Simulation summary

## iridium
LDA results
volume per atom: 13.9 Å³/atom
measured: volume = 14.15 Å³/atom (diffraction)

## Ge1 N4 Si2 in Pm, no. 6, under biaxial strain of +1% in the (001) plane
PBE results
remark: doubtful
strain energy per atom: 2.471 meV per atom

## Ge2 Hf1 O8 Zr1 in I-4, no. 82
SevenNet-0 (machine-learned potential) results
polycrystalline shear modulus in the Voigt-Reuss-Hill approximation: 79.62 GPa
isotropic Young's modulus in the Voigt–Reuss–Hill (VRH) scheme: 211.9 GPa
elastic tensor component C11: 365.5 GPa
elastic tensor component C12: 164.3 GPa
elastic tensor component C13: 134.2 GPa
elastic tensor component C33: 296.3 GPa

## Al8 Cu3 Ru1 in C222, no. 21, +2% biaxial strain in (010), no Poisson relaxation
LDA results
remark: doubtful
strain energy per atom: 8.938 meV per atom

## Hf1 O3 Sn1 in I4/m, no. 87
SevenNet-0 (machine-learned potential) results
volume per atom: 17.1 Å³/atom

## HfO2 in P42/nmc
SevenNet-0 (machine-learned potential) results
heat of formation: -3.53 eV atom⁻¹
measured: HfO2 (phase not stated): formation enthalpy = -1146 kJ/mol

## Ti2NiCu in P21/m
PET-OMat-S (machine-learned potential) results
remark: without LO-TO splitting
highest phonon wavenumber at q = 0 (without LO–TO splitting): 306 1/cm

## 57R-SiC in R3m
PBEsol results
lattice constant a: 3.081 Å
lattice parameter c: 143.6 Å
density: 3.216 g cm⁻³
mean NN distance: 1.886 Å
shortest interatomic distance involving Si: 1.885 Å
measured: a = 3.08, c = 129 Å (51R); SiC (4H, P63mc): density = 3.2 g/cm³